Relaxed structures from a DFT study of W on Mg's site in MgAl2O4 (Fd-3m)

They can include metastable forms and reference structures, such as a clean host or a free molecule. Learned potentials proposed many of the starting structures, and made any amorphous part.

A periodic cell (Al24Mg11O48W, charge +4), relaxed in DD-RSH-CAM with forces of up to 0.15 eV/Å left:
84
Lattice="-8.0847 -4.0424 4.0424 -4.0424 4.0424 8.0847 -4.0424 8.0847 -4.0424" pbc="T T T"
Al -4.031 5.89 -2.024
O -5.888 6.21 -1.941
O -4.109 6.226 -0.174
O -5.893 7.996 -0.166
Al -2.159 2.002 0.006
O -10.103 4.035 0.005
Al -7.936 4.055 -0.003
Al -6.017 6.084 -0.03
O -3.963 1.888 0.127
O -6.123 4.184 0.095
O -7.953 5.959 0.102
Mg -7.08 1.009 1.027
W -11.115 5.054 1.006
Mg -7.076 9.099 0.997
O -3.965 0.116 1.903
O -10.221 1.87 1.902
O -2.121 1.882 1.89
O -7.969 4.191 1.876
O -6.117 5.965 1.868
Al -2.159 -0.003 2.012
Al -4.07 2.027 2.028
O -12.118 4.036 2.02
Al -6.02 4.042 2.017
O -10.107 6.076 2.014
Al -7.93 6.069 2.002
O -5.962 2.152 2.131
O -4.14 3.92 2.111
O -8.24 7.924 2.105
O -8.175 -0.174 2.179
Mg -5.065 -0.992 3.012
Mg -9.085 3.051 3.038
Mg -5.022 7.043 3.028
O -9.943 -0.174 3.947
O -4.158 2.137 3.921
O -5.936 3.958 3.907
O -8.252 6.14 3.871
O -10.018 7.924 3.883
O -8.087 -2.023 4.035
Al -8.082 0.152 4.04
Al -6.055 2.068 4.023
Al -4.042 4.03 4.002
Al -8.1 8.028 4.022
O -6.195 0.119 4.165
O -7.967 1.962 4.155
Al -12.125 4.055 4.187
O -10.247 4.191 4.153
O -12.021 5.959 4.169
Al -10.121 6.069 4.193
O -6.179 8.11 4.163
O -7.958 9.952 4.164
Mg -11.096 1.009 5.042
Mg -7.073 5.044 5.05
Mg -11.126 9.099 5.047
O -7.958 0.118 5.927
O -6.187 1.959 5.936
O -7.959 8.109 5.944
O -12.027 4.184 6
O -3.906 4.158 5.956
O -10.255 5.965 6.006
Al -6.07 0.152 6.052
Al -8.099 2.068 6.067
Al -10.106 4.042 6.103
Al -12.153 6.084 6.105
Al -6.04 8.019 6.083
O -9.992 2.152 6.16
O -8.215 3.958 6.187
O -5.895 6.127 6.228
O -14.064 6.21 6.234
O -12.288 7.996 6.229
Mg -9.11 -0.991 7.058
Mg -5.06 3.028 7.062
Mg -9.094 7.043 7.101
O -8.201 2.137 7.965
O -10.012 3.92 7.982
O -12.297 6.226 8.014
Al -10.094 2.027 8.052
Al -8.121 4.03 8.08
Al -14.146 5.89 8.091
O -10.22 0.116 8.158
O -11.995 1.888 8.159
O -6.166 4.159 8.216
Al -10.11 -0.003 9.963
O -10.232 1.882 10.002
Al -12.116 2.002 9.964

A periodic cell (Al24Mg11O48W, charge +3, net moment 1 μB), relaxed in DD-RSH-CAM with forces of up to 0.17 eV/Å left:
84
Lattice="-8.0847 -4.0424 4.0424 -4.0424 4.0424 8.0847 -4.0424 8.0847 -4.0424" pbc="T T T"
Al -4.035 5.931 -2.023
O -5.907 6.193 -1.932
O -4.125 6.201 -0.156
O -5.902 7.984 -0.159
Al -2.112 2.015 0.009
O -10.079 3.961 -0.029
Al -7.986 4.042 0.002
Al -6.034 6.071 -0.024
O -3.943 1.898 0.124
O -6.148 4.17 0.102
O -7.969 5.951 0.103
Mg -7.076 1.011 1.021
W -11.12 5.049 1.004
Mg -7.072 9.092 0.994
O -3.942 0.118 1.901
O -10.22 1.873 1.903
O -2.111 1.889 1.896
O -7.981 4.181 1.884
O -6.144 5.96 1.876
Al -2.111 -0.007 2.008
Al -4.057 2.029 2.027
Al -6.034 4.043 2.018
O -10.084 6.141 2.046
Al -7.983 6.07 2
O -5.955 2.149 2.131
O -4.144 3.926 2.119
O -12.144 3.96 2.052
O -8.229 7.94 2.111
O -8.181 -0.149 2.164
Mg -5.055 -0.987 3.012
Mg -9.086 3.037 3.037
Mg -5.03 7.049 3.026
O -9.956 -0.151 3.941
O -4.154 2.14 3.924
O -5.939 3.952 3.914
O -8.245 6.149 3.879
O -10.012 7.941 3.896
O -8.109 -1.947 4.006
Al -8.081 0.116 4.04
Al -6.055 2.057 4.027
Al -4.043 4.038 4.016
Al -8.098 8.042 4.026
Al -12.12 4.041 4.14
O -10.238 4.181 4.145
Al -10.123 6.071 4.143
O -6.187 0.124 4.16
O -7.966 1.946 4.155
O -12.02 5.951 4.156
O -6.18 8.131 4.159
O -7.964 9.957 4.16
Mg -11.1 1.009 5.047
Mg -7.072 5.053 5.05
Mg -11.128 9.093 5.052
O -7.963 0.124 5.934
O -6.184 1.943 5.938
O -7.963 8.131 5.944
O -12.021 4.17 5.977
O -3.913 4.162 5.963
O -10.247 5.961 5.982
Al -6.069 0.115 6.055
Al -8.095 2.057 6.067
Al -10.103 4.043 6.089
Al -12.147 6.071 6.089
Al -6.045 8.038 6.076
O -9.99 2.15 6.167
O -8.207 3.953 6.183
O -5.902 6.143 6.219
O -14.056 6.192 6.213
O -12.284 7.984 6.219
Mg -9.109 -0.987 7.068
Mg -5.059 3.021 7.062
Mg -9.096 7.049 7.094
O -8.198 2.14 7.969
O -10.002 3.926 7.979
O -12.281 6.203 7.998
Al -10.095 2.029 8.065
Al -8.105 4.038 8.079
Al -14.148 5.931 8.086
O -10.221 0.118 8.179
O -11.998 1.898 8.177
O -6.156 4.162 8.21
Al -10.116 -0.008 10.009
O -10.226 1.889 10.008
Al -12.113 2.016 10.007

A periodic cell (Al24Mg11O48W, charge +2, net moment 2 μB), relaxed in DD-RSH-CAM:
84
Lattice="-8.0847 -4.0424 4.0424 -4.0424 4.0424 8.0847 -4.0424 8.0847 -4.0424" pbc="T T T"
Al -4.041 5.989 -2.021
O -5.928 6.19 -1.919
O -10.012 3.944 -0.089
O -4.14 6.194 -0.137
O -5.929 7.977 -0.135
Al -2.087 2.019 -0.005
Al -8.015 4.041 -0.005
Al -6.048 6.068 -0.01
O -3.938 1.901 0.116
O -6.158 4.165 0.107
O -7.974 5.949 0.11
Mg -7.075 1.009 1.013
W -11.119 5.056 1.004
Mg -7.073 9.094 1.005
O -3.934 0.119 1.898
O -10.222 1.905 1.901
O -2.116 1.897 1.896
O -7.978 4.168 1.893
O -6.156 5.952 1.892
Al -2.084 -0.003 2.017
Al -4.051 2.026 2.022
Al -6.046 4.039 2.021
Al -8.014 6.066 2.017
O -8.193 -0.134 2.148
O -5.953 2.138 2.133
O -12.213 3.944 2.111
O -4.148 3.924 2.125
O -10.011 6.155 2.109
O -8.213 7.953 2.125
Mg -5.043 -0.993 3.01
Mg -9.079 3.027 3.043
Mg -5.041 7.062 3.029
O -8.178 -1.927 3.944
O -9.975 -0.134 3.929
O -4.155 2.134 3.925
O -5.944 3.936 3.921
O -8.217 6.165 3.906
O -9.998 7.952 3.91
Al -8.086 0.067 4.037
Al -6.057 2.034 4.031
Al -4.045 4.037 4.026
Al -8.088 8.066 4.034
Al -12.128 4.041 4.108
O -10.229 4.168 4.145
O -12.012 5.949 4.148
Al -10.105 6.066 4.11
O -6.184 0.1 4.159
O -7.965 1.919 4.158
O -6.178 8.169 4.156
O -7.964 9.989 4.159
Mg -11.11 1.009 5.047
Mg -7.073 5.05 5.05
Mg -11.117 9.094 5.05
O -7.963 0.099 5.938
O -6.183 1.917 5.939
O -7.966 8.169 5.944
O -12.015 4.165 5.965
O -3.919 4.16 5.962
O -10.231 5.952 5.967
Al -6.063 0.066 6.06
Al -8.091 2.034 6.065
Al -10.102 4.038 6.077
Al -12.133 6.068 6.075
Al -6.056 8.064 6.066
O -9.989 2.138 6.169
O -8.202 3.936 6.178
O -14.042 6.19 6.195
O -5.93 6.163 6.192
O -12.258 7.977 6.194
Mg -9.112 -0.993 7.079
Mg -5.067 3.018 7.056
Mg -9.094 7.062 7.082
O -8.198 2.134 7.968
O -9.997 3.924 7.974
O -12.26 6.194 7.982
Al -10.101 2.026 8.071
Al -8.096 4.037 8.077
Al -14.143 5.99 8.082
O -10.224 0.119 8.188
O -12.007 1.901 8.184
O -6.16 4.16 8.203
Al -10.105 -0.003 10.038
O -10.227 1.897 10.006
Al -12.128 2.019 10.035

A periodic cell (Al24Mg11O48W, charge +1, net moment 3 μB), relaxed in DD-RSH-CAM:
84
Lattice="-8.0847 -4.0424 4.0424 -4.0424 4.0424 8.0847 -4.0424 8.0847 -4.0424" pbc="T T T"
Al -4.053 6.066 -2.028
O -5.96 6.17 -1.914
O -9.999 3.871 -0.126
O -4.161 6.174 -0.118
O -5.96 7.972 -0.114
Al -2.099 2.019 -0.005
Al -8.019 4.035 -0.022
Al -6.054 6.073 -0.015
O -3.959 1.905 0.111
O -6.168 4.153 0.111
O -7.954 5.946 0.113
W -10.941 5.239 0.817
Mg -7.078 1.013 1.002
Mg -7.086 9.099 0.994
O -3.953 0.108 1.908
O -10.223 1.9 1.893
O -2.156 1.906 1.897
O -7.998 4.174 1.886
O -6.166 5.946 1.902
Al -2.041 -0.004 2.019
Al -4.062 2.012 2.022
Al -6.058 4.041 2.015
Al -8.018 6.082 2.022
O -8.205 -0.12 2.132
O -5.969 2.144 2.131
O -12.27 3.911 2.143
O -4.167 3.923 2.125
O -8.214 7.969 2.122
O -10.001 6.191 2.184
Mg -5.085 -1.028 3.044
Mg -9.117 3.043 3.024
Mg -5.049 7.079 3.008
O -8.27 -1.903 3.918
O -9.998 -0.114 3.92
O -4.173 2.145 3.927
O -5.961 3.939 3.92
O -8.211 6.184 3.914
O -10.002 7.978 3.915
Al -8.109 0.081 4.021
Al -6.075 2.045 4.031
Al -12.138 4.046 4.032
Al -4.057 4.039 4.017
Al -8.098 8.086 4.043
Al -10.117 6.073 4.097
O -6.183 8.179 4.145
O -7.974 9.985 4.143
O -6.197 0.148 4.155
O -7.99 1.937 4.152
O -10.229 4.173 4.152
O -12.021 5.962 4.153
Mg -11.13 1.009 5.047
Mg -7.09 5.054 5.048
Mg -11.129 9.105 5.045
O -7.971 0.106 5.927
O -6.195 1.937 5.946
O -12.019 4.166 5.94
O -7.977 8.195 5.939
O -3.927 4.171 5.955
O -10.233 5.961 5.958
Al -6.063 0.082 6.066
Al -8.103 2.044 6.059
Al -10.118 4.043 6.06
Al -12.14 6.058 6.054
Al -6.083 8.083 6.059
O -10.002 2.136 6.163
O -8.217 3.939 6.174
O -14.044 6.184 6.169
O -5.956 6.179 6.172
O -12.258 7.978 6.175
Mg -9.109 -1.015 7.056
Mg -5.066 3.041 7.076
Mg -9.097 7.079 7.068
O -8.213 2.132 7.955
O -10.01 3.926 7.961
O -12.252 6.184 7.961
Al -10.113 2.027 8.057
Al -8.107 4.037 8.087
Al -14.154 6.001 8.074
O -10.235 0.109 8.167
O -12.027 1.902 8.167
O -6.2 4.16 8.193
Al -10.103 -0.008 10.021
O -10.237 1.9 9.955
Al -12.15 2.034 10.021

A periodic cell (Al24Mg11O48W, net moment 4 μB), relaxed in DD-RSH-CAM with forces of up to 0.12 eV/Å left:
84
Lattice="-8.0847 -4.0424 4.0424 -4.0424 4.0424 8.0847 -4.0424 8.0847 -4.0424" pbc="T T T"
Al -4.057 5.998 -2.029
O -5.983 6.139 -1.895
O -10.033 3.809 -0.197
O -4.157 6.165 -0.118
O -5.945 7.957 -0.129
Al -2.016 2.018 -0.003
Al -8.064 4.019 -0.008
Al -6.064 6.051 -0.014
O -3.93 1.901 0.118
O -6.171 4.153 0.106
O -7.989 5.939 0.122
Mg -7.073 1.012 1.013
Mg -7.069 9.097 0.975
W -10.895 4.999 1.227
O -3.948 0.101 1.91
O -10.227 1.862 1.896
O -2.141 1.889 1.906
O -7.931 4.167 1.899
O -6.156 5.96 1.892
Al -2.061 -0.028 2.006
Al -4.042 2.017 2.017
Al -6.048 4.041 2.011
Al -8.019 6.095 2.031
O -8.197 -0.109 2.12
O -5.945 2.141 2.122
O -12.32 3.809 2.09
O -4.152 3.93 2.123
O -8.162 8.005 2.143
O -9.927 6.375 2.196
Mg -5.085 -1.017 3.042
Mg -9.142 3.075 2.981
Mg -5.037 7.066 3.034
O -8.232 -1.864 3.89
O -10.003 -0.109 3.926
O -4.161 2.141 3.914
O -5.945 3.941 3.911
O -8.191 6.181 3.932
Al -8.09 0.018 4.033
Al -6.075 2.045 4.023
Al -4.041 4.042 4.029
O -9.979 8.006 3.96
Al -8.078 8.084 4.044
O -7.984 1.939 4.138
Al -12.13 4.019 4.059
O -12.001 5.939 4.134
Al -10.091 6.095 4.103
O -6.174 8.168 4.15
O -6.176 0.154 4.157
O -10.223 4.167 4.191
O -7.972 9.96 4.15
Mg -11.109 1.012 5.049
Mg -7.07 5.041 5.052
Mg -11.148 9.097 5.053
O -7.965 0.154 5.947
O -6.176 1.961 5.947
O -3.928 4.148 5.925
O -7.972 8.167 5.949
Al -8.1 2.045 6.047
O -12.016 4.153 5.952
O -10.23 5.96 5.967
Al -6.045 0.114 6.078
Al -10.112 4.041 6.075
O -14.018 6.138 6.139
Al -12.137 6.052 6.058
Al -6.058 8.068 6.065
O -10.001 2.141 6.177
O -8.211 3.941 6.178
O -5.956 6.172 6.166
O -12.251 7.957 6.177
Mg -9.081 -1.017 7.037
Mg -5.025 3.057 7.098
Mg -9.089 7.066 7.085
O -8.208 2.141 7.962
O -9.999 3.93 7.971
O -12.24 6.165 7.965
Al -10.105 2.017 8.08
Al -8.094 4.041 8.082
Al -14.151 5.998 8.065
O -10.212 0.101 8.175
O -12.005 1.901 8.192
O -6.197 4.148 8.195
O -10.217 1.889 9.982
Al -10.116 -0.029 10.062
Al -12.125 2.018 10.106

A periodic cell (Al24Mg11O48W, charge -1, net moment 3 μB), relaxed in DD-RSH-CAM with forces of up to 0.11 eV/Å left:
84
Lattice="-8.0847 -4.0424 4.0424 -4.0424 4.0424 8.0847 -4.0424 8.0847 -4.0424" pbc="T T T"
Al -4.027 6.072 -2.002
O -5.965 6.151 -1.875
O -9.978 3.9 -0.171
O -4.141 6.172 -0.1
O -5.964 7.965 -0.097
Al -2.097 1.9 -0.026
Al -8.097 4.057 -0.01
Al -6.064 6.067 0.002
O -3.983 1.881 0.109
O -6.191 4.165 0.112
O -7.967 5.965 0.128
W -11.191 5.491 0.922
Mg -7.089 9.135 0.983
Mg -7.101 0.977 1.053
O -2.194 1.842 1.89
O -7.979 4.184 1.909
O -6.167 5.962 1.904
Al -2.096 -0.041 2.04
O -4.043 0.09 1.96
O -10.173 1.88 1.95
Al -4.084 1.986 2.009
Al -6.069 4.043 1.999
Al -8.037 6.104 2.032
Al -10.062 -0.038 2.06
O -5.982 2.155 2.121
O -4.163 3.922 2.07
O -8.142 -0.238 2.217
O -12.292 3.898 2.15
O -9.912 6.272 2.215
O -8.143 8.023 2.183
Mg -9.078 3.045 3.045
Mg -5.046 7.087 3.017
Mg -5.192 -1.053 3.107
O -8.507 -2.765 3.614
O -4.138 2.157 3.864
O -5.943 3.959 3.883
Al -3.988 4.013 3.943
O -8.181 6.205 3.942
O -9.904 -0.238 3.981
Al -12.132 4.057 4.026
O -9.939 8.024 3.98
Al -6.034 2.103 4.068
O -10.213 4.184 4.146
Al -10.092 6.104 4.086
Al -8.042 8.112 4.081
Al -7.935 -0.042 4.186
O -6.035 0.296 4.245
O -7.942 1.934 4.181
O -11.995 5.965 4.156
O -6.135 8.212 4.183
O -7.933 10.014 4.19
Mg -11.068 0.976 5.022
Mg -7.098 5.03 5.024
Mg -11.139 9.136 5.034
O -3.861 4.024 5.751
O -12.011 4.166 5.933
O -6.117 2.063 6.007
O -10.219 5.963 5.957
O -7.94 8.211 5.988
Al -5.989 0.176 6.133
O -7.878 0.294 6.086
Al -8.055 2.102 6.088
O -10.001 2.154 6.141
Al -10.123 4.044 6.054
Al -12.122 6.066 6.059
O -6.019 6.181 6.102
O -8.239 3.96 6.18
O -13.998 6.151 6.157
O -12.221 7.966 6.159
Mg -9.016 -1.053 6.931
Mg -9.105 7.087 7.077
Mg -4.962 3.232 7.16
Al -10.113 1.987 8.038
O -8.258 2.156 7.984
O -10.051 3.922 7.96
O -12.225 6.175 7.982
O -10.162 0.089 8.079
O -12.014 1.881 8.138
Al -8.178 4.012 8.135
Al -14.127 6.071 8.095
O -6.37 4.024 8.263
O -10.233 1.843 9.926
Al -10.083 -0.041 10.023
Al -12.149 1.901 10.023

A periodic cell (Al24Mg11O48W, charge -2, net moment 4 μB), relaxed in DD-RSH-CAM with forces of up to 0.11 eV/Å left:
84
Lattice="-8.0847 -4.0424 4.0424 -4.0424 4.0424 8.0847 -4.0424 8.0847 -4.0424" pbc="T T T"
Al -4.03 6.086 -2.001
O -5.969 6.145 -1.859
O -9.948 3.893 -0.18
O -4.145 6.174 -0.088
O -5.971 7.966 -0.085
Al -2.088 1.9 -0.026
Al -8.099 4.062 -0.006
Al -6.066 6.068 0.012
O -3.989 1.871 0.109
O -6.186 4.164 0.115
O -7.96 5.963 0.133
W -11.243 5.506 0.88
Mg -7.094 9.147 0.986
Mg -7.099 0.979 1.051
O -2.221 1.832 1.895
O -10.175 1.893 1.947
O -7.965 4.181 1.916
O -6.167 5.961 1.912
O -4.077 0.081 1.978
Al -4.095 1.975 2.011
Al -6.069 4.044 2.004
Al -8.053 6.104 2.044
Al -10.067 -0.025 2.055
Al -2.105 -0.047 2.051
O -5.986 2.158 2.122
O -4.167 3.921 2.065
Al -10.027 8.229 2.095
O -8.161 -0.222 2.18
O -12.302 3.894 2.174
O -9.876 6.287 2.247
O -8.124 8.035 2.195
Mg -9.084 3.057 3.039
Mg -5.05 7.092 3.026
Mg -5.238 -1.076 3.139
O -8.594 -2.861 3.529
O -4.136 2.156 3.855
O -5.936 3.96 3.887
Al -3.969 4.004 3.933
O -9.943 -0.222 3.961
Al -12.129 4.062 4.023
O -8.157 6.217 3.965
O -9.927 8.035 3.998
Al -6.031 2.107 4.083
Al -10.079 6.104 4.069
Al -8.038 8.124 4.084
Al -7.932 -0.067 4.19
O -7.94 1.943 4.182
O -10.206 4.181 4.157
O -11.989 5.963 4.162
O -6.135 8.231 4.176
O -7.931 10.029 4.191
O -6.014 0.317 4.263
Mg -11.072 0.979 5.023
Mg -7.093 5.027 5.029
Mg -11.136 9.147 5.029
O -3.821 3.984 5.722
O -12.007 4.164 5.936
O -6.109 2.082 6.014
O -10.211 5.961 5.955
O -7.946 8.231 5.988
O -7.86 0.317 6.108
Al -8.039 2.107 6.091
O -10 2.157 6.137
Al -10.119 4.044 6.054
Al -12.11 6.068 6.056
O -6.046 6.213 6.077
O -8.236 3.96 6.186
O -13.982 6.146 6.153
O -12.207 7.966 6.151
Mg -8.983 -1.076 6.885
Mg -9.097 7.092 7.072
Mg -4.956 3.264 7.166
O -10.145 0.081 8.046
Al -10.112 1.974 8.028
O -8.268 2.155 7.986
O -10.057 3.921 7.956
O -12.21 6.174 7.977
O -12.014 1.871 8.133
Al -14.123 6.086 8.093
Al -8.19 4.003 8.153
O -6.401 3.983 8.301
O -10.227 1.832 9.902
Al -10.071 -0.047 10.017
Al -12.148 1.9 10.035

A periodic cell (Al24Mg11O48W, charge -3, net moment 3 μB), relaxed in DD-RSH-CAM:
84
Lattice="-8.0847 -4.0424 4.0424 -4.0424 4.0424 8.0847 -4.0424 8.0847 -4.0424" pbc="T T T"
Al -4.039 6.093 -2.029
Al -6.108 8.054 -1.994
O -5.962 6.149 -1.907
O -9.946 3.909 -0.166
O -4.162 6.158 -0.104
O -5.984 7.946 -0.085
Al -2.042 1.925 -0.012
Al -8.057 4.022 -0.031
O -6.11 4.164 0.038
Al -6.061 6.045 -0.02
O -3.943 1.894 0.128
O -7.938 5.911 0.103
W -11.116 5.718 1.007
Mg -7.13 9.102 1.006
Mg -7.099 1.039 1.097
O -7.783 4.043 1.82
O -10.209 1.921 1.914
O -2.165 1.862 1.906
Al -5.979 4.043 1.945
O -6.152 5.943 1.888
Al -10.092 -0.01 2.03
O -4.015 0.102 2.001
Al -4.039 1.998 2.033
Al -8.061 5.977 2.026
O -5.893 2.196 2.083
O -4.093 3.957 2.077
O -8.225 7.904 2.123
O -8.193 -0.185 2.164
O -12.288 3.909 2.176
O -9.694 5.33 2.429
Mg -9.188 3.291 2.935
Mg -5.081 7.056 3.065
Mg -5.215 -1.031 3.187
O -8.495 -2.765 3.627
O -9.958 -0.185 3.93
O -4.108 2.186 3.878
O -5.888 4.015 3.87
O -10 7.904 3.897
Al -3.944 4.031 3.956
O -8.125 6.207 3.997
Al -8.097 8.08 4.025
Al -7.989 0.028 4.133
O -6.114 0.453 4.079
O -7.996 2.124 4.126
Al -6.071 2.2 4.051
Al -12.153 4.022 4.065
Al -10.097 5.977 4.061
O -7.978 10.004 4.145
O -12.019 5.911 4.185
O -6.177 8.23 4.156
O -10.302 4.043 4.339
Mg -11.025 1.039 5.023
Mg -7.073 5.016 5.049
Mg -11.117 9.102 4.992
O -3.837 4.034 5.758
O -7.966 8.23 5.946
Al -6.158 0.038 5.964
O -8.043 0.453 6.008
O -6.149 2.112 5.973
O -12.084 4.164 6.013
O -10.235 5.943 5.971
Al -14.117 8.054 6.014
Al -8.071 2.2 6.051
Al -10.177 4.043 6.143
Al -12.143 6.045 6.062
O -6.021 6.203 6.102
O -12.208 7.946 6.139
O -10.04 2.196 6.229
O -8.253 4.015 6.235
O -14.029 6.149 6.16
Mg -8.935 -1.031 6.908
Mg -9.057 7.056 7.041
Mg -4.958 3.284 7.165
O -8.244 2.186 8.014
O -10.045 3.957 8.03
O -12.226 6.158 7.96
O -10.121 0.102 8.108
Al -10.09 1.998 8.083
Al -14.152 6.093 8.083
O -11.995 1.894 8.179
Al -8.166 4.031 8.179
O -6.365 4.034 8.286
O -10.216 1.862 9.958
Al -12.134 1.925 10.08

A periodic cell (Al24Mg11O48W, charge -4, net moment 2 μB), relaxed in DD-RSH-CAM:
84
Lattice="-8.0847 -4.0424 4.0424 -4.0424 4.0424 8.0847 -4.0424 8.0847 -4.0424" pbc="T T T"
Al -4.042 6.081 -2.03
Al -6.111 8.045 -1.986
O -5.967 6.131 -1.906
O -9.938 3.864 -0.177
O -4.165 6.141 -0.094
O -5.986 7.934 -0.081
Al -2.01 1.934 0.027
Al -8.067 4.015 -0.034
O -6.102 4.149 0.041
Al -6.055 6.031 -0.022
O -3.942 1.893 0.135
O -7.903 5.898 0.086
W -11.115 5.816 1.004
Mg -7.131 9.104 0.992
Mg -7.088 1.038 1.101
O -7.787 4.04 1.812
O -2.209 1.848 1.931
O -10.21 1.91 1.913
Al -5.982 4.052 1.944
O -6.157 5.942 1.887
Al -10.089 -0.016 2.034
O -4.036 0.087 2.012
Al -4.053 1.987 2.044
Al -8.094 5.986 1.993
O -8.197 -0.171 2.147
O -5.896 2.21 2.083
O -4.097 3.964 2.081
O -8.21 7.919 2.126
O -12.3 3.867 2.184
O -9.714 5.309 2.405
Mg -9.204 3.304 2.918
Mg -5.083 7.044 3.07
Mg -5.279 -1.088 3.249
O -8.475 -2.782 3.645
O -9.976 -0.17 3.925
O -4.116 2.2 3.886
O -5.888 4.037 3.868
O -9.996 7.92 3.914
Al -3.927 4.037 3.955
Al -10.134 5.987 4.025
O -8.142 6.205 3.98
Al -8.103 8.076 4.02
Al -7.98 0.043 4.144
O -6.106 0.498 4.074
O -7.998 2.159 4.123
Al -6.072 2.231 4.06
Al -12.157 4.016 4.057
O -7.979 9.994 4.144
O -12.039 5.896 4.223
O -6.179 8.218 4.157
O -10.311 4.041 4.334
Mg -11.022 1.039 5.035
Mg -7.074 5.036 5.048
Mg -11.132 9.103 4.992
O -3.824 4.034 5.759
O -7.966 8.218 5.944
Al -6.171 0.046 5.954
O -8.048 0.501 6.015
Al -8.063 2.232 6.05
O -6.147 2.156 5.975
O -12.081 4.147 6.022
O -10.236 5.942 5.965
Al -14.108 8.044 6.012
Al -10.178 4.053 6.14
Al -12.145 6.03 6.069
O -6.006 6.2 6.115
O -12.204 7.935 6.139
O -10.039 2.211 6.226
O -8.254 4.038 6.235
O -14.029 6.13 6.157
Mg -8.867 -1.093 6.837
Mg -9.054 7.045 7.04
Mg -4.942 3.302 7.181
O -8.236 2.201 8.007
O -10.041 3.964 8.026
O -12.216 6.141 7.958
O -10.11 0.088 8.088
Al -10.078 1.987 8.07
Al -14.153 6.081 8.081
O -11.987 1.893 8.18
Al -8.167 4.038 8.194
O -6.363 4.035 8.299
O -10.193 1.849 9.917
Al -12.097 1.933 10.11

A periodic cell (Al24Mg11O48W, charge -4), relaxed in DD-RSH-CAM with forces of up to 0.22 eV/Å left:
84
Lattice="-8.0847 -4.0424 4.0424 -4.0424 4.0424 8.0847 -4.0424 8.0847 -4.0424" pbc="T T T"
Al -4.048 6.067 -2.034
Al -6.118 8.046 -1.978
O -5.968 6.121 -1.915
O -9.932 3.845 -0.189
O -4.164 6.129 -0.097
O -5.991 7.924 -0.08
Al -2.024 1.938 0.034
Al -8.062 4.006 -0.043
O -6.102 4.138 0.04
Al -6.058 6.022 -0.03
O -3.942 1.906 0.144
O -7.898 5.884 0.074
W -11.105 5.757 1.007
Mg -7.142 9.096 0.987
Mg -7.085 1.04 1.113
O -7.796 4.05 1.812
O -10.213 1.895 1.91
O -2.203 1.855 1.936
Al -5.98 4.057 1.943
O -6.159 5.942 1.875
Al -10.085 -0.024 2.037
O -4.032 0.098 2.02
Al -8.097 5.972 1.975
Al -4.051 1.998 2.057
O -5.896 2.219 2.091
O -4.088 3.969 2.078
O -8.218 7.902 2.121
O -8.191 -0.179 2.161
O -12.31 3.847 2.189
O -9.763 5.263 2.359
Mg -9.202 3.284 2.921
Mg -5.083 7.034 3.061
Mg -5.307 -1.08 3.292
O -8.429 -2.756 3.694
O -5.876 4.071 3.848
O -9.963 -0.179 3.931
O -4.111 2.22 3.898
O -10.001 7.902 3.906
Al -3.921 4.052 3.954
Al -10.148 5.972 4.025
O -8.17 6.171 3.953
Al -8.113 8.061 4.009
O -6.112 0.542 4.115
O -8.001 2.202 4.122
Al -6.078 2.272 4.085
Al -12.166 4.006 4.06
O -7.984 9.983 4.138
Al -7.96 0.018 4.164
O -12.049 5.884 4.225
O -6.185 8.195 4.157
O -10.311 4.051 4.327
Mg -11.01 1.04 5.038
Mg -7.073 5.026 5.049
Mg -11.135 9.097 4.981
O -3.824 4.067 5.772
Al -6.201 -0.071 5.924
O -7.965 8.196 5.938
O -8.008 0.543 6.012
Al -8.038 2.273 6.045
O -6.163 2.299 5.96
O -12.082 4.138 6.02
O -10.248 5.942 5.964
Al -14.101 8.046 6.004
Al -10.179 4.057 6.143
Al -12.152 6.022 6.065
O -5.99 6.179 6.133
O -12.203 7.924 6.132
O -10.032 2.219 6.226
O -8.274 4.073 6.247
O -14.038 6.121 6.154
Mg -8.83 -1.08 6.816
Mg -9.061 7.034 7.039
Mg -4.947 3.302 7.176
O -8.225 2.22 8.012
O -10.044 3.97 8.035
O -12.219 6.129 7.959
O -10.103 0.098 8.091
Al -10.065 1.998 8.072
Al -14.157 6.065 8.074
O -11.978 1.905 8.18
Al -8.169 4.052 8.202
O -6.351 4.068 8.298
O -10.186 1.855 9.919
Al -12.088 1.938 10.099
